Computed values

Within the RPA on the volume (on r2SCAN's orbitals), Ag2TaSbO6 [R-3] is found to have a volume by the RPA of 11.92 Å³ per atom.
Within the RPA on the volume (on r2SCAN's orbitals), Sc3Ge [Cmcm] is found to have a volume by the RPA of 21.85 Å³ per atom.
Within the RPA on the volume (on r2SCAN's orbitals), V2NiH6 [P2_1/m] is found to have a volume by the RPA of 6.41 Å³ per atom.
Na4B2O5 [C2/c] was studied in the RPA on the volume (on PBEsol's orbitals), where its volume by the RPA equals 11.28 Å³ per atom. Measurements on Na4B2O5 (C2/c) find a volume of 11.42 Å³/atom (diffraction).
Within the RPA on the volume (on r2SCAN's orbitals), Mg5Fe3H20 [Cm] is found to have a volume by the RPA of 7.04 Å³ per atom.
Within the RPA on the volume (on PBEsol's orbitals), NaOH [Pbcm] is found to have a volume by the RPA of 9.66 Å³ per atom. Measurements on NaOH (P21/m) find a volume of 10.98 Å³/atom (diffraction).
RuIr3 [Pm-3m] was studied in the RPA on the volume (on r2SCAN's orbitals), where its volume by the RPA equals 14.11 Å³ per atom.
BeAl3B6O13(OH)3 [R3m] was studied in the RPA on the volume (on r2SCAN's orbitals), where its volume by the RPA equals 6.97 Å³ per atom.
BeB9O13(OH)3 [P1] was studied in the RPA on the volume (on r2SCAN's orbitals), where its volume by the RPA equals 7.07 Å³ per atom.
Within the RPA on the volume (on r2SCAN's orbitals), BaYAuSe3 [P2_1/m] is found to have a volume by the RPA of 27.40 Å³ per atom.
K2LiIrH6 [P-3m1] was studied in the RPA on the volume (on r2SCAN's orbitals), where its volume by the RPA equals 13.59 Å³ per atom.
Within the RPA on the volume (on r2SCAN's orbitals), K2Si2O5·10H2O [C2] is found to have a volume by the RPA of 8.62 Å³ per atom.
Within the RPA on the volume (on r2SCAN's orbitals), MgB12H9 [Cm] is found to have a volume by the RPA of 11.60 Å³ per atom.
Within the RPA on the volume (on r2SCAN's orbitals), MgAl2B28 [P1] is found to have a volume by the RPA of 7.85 Å³ per atom.
Ba2ZnUO6 [Fm-3m] was studied in the RPA on the volume (on r2SCAN's orbitals), where its volume by the RPA equals 14.84 Å³ per atom.
MgSO3·5H2O [P-1] was studied in the RPA on the volume (on r2SCAN's orbitals), where its volume by the RPA equals 8.67 Å³ per atom.